First-principles data

Within r2SCAN, iron indium sulfide (FeIn$_2$S$_4$) in I$\bar{4}$2m, No. 121 is found to have a theoretical band gap of 0.00 eV. Experimentally, FeIn2S4 (alloy, Fd-3m) has a band gap of 1.46 eV (20 K, optical transmission).
Within HSE06, a (001) slab of orthorhombic antiperovskite Ba$_3$SiO (14.8 Å thick film) is found to have a theoretical band gap of 0.46 eV. As measured, bulk Ba3SiO (orthorhombic inverse perovskite, Pnma) has a band gap of 0.62 eV (ceramic, 300 K, diffuse reflectance).
Within HISS+SOC, tantalum tungsten carbide (Ta$_3$WC$_4$) in C2/m, No. 12 is found to have a theoretical band gap of 0.00 eV.
Within PBEsol, AgAsS in Pnma, No. 62 is found to have a theoretical band gap of 0.00 eV.
A (101)-oriented film of Ta-W-Ru compound Ta$_3$WRu$_2$ (parent-cubic {310} orientation, thickness of about 9 Å, with replacement of the outermost ruthenium by cobalt) was studied in HSE03, where its theoretical band gap equals 0.00 eV.
Ag5Cu4 in Fmm2 was studied in HSE12, where its theoretical band gap equals 0.00 eV.
Within HSE06, the (001) surface of MgRh2Si in Cmcm (10.5 Å film) is found to have a theoretical band gap of 0.00 eV.
Within HSE12, the (110) surface of Y4ScCu5 in P4/mmm (7.2 Å film) is found to have a theoretical band gap of 0.00 eV.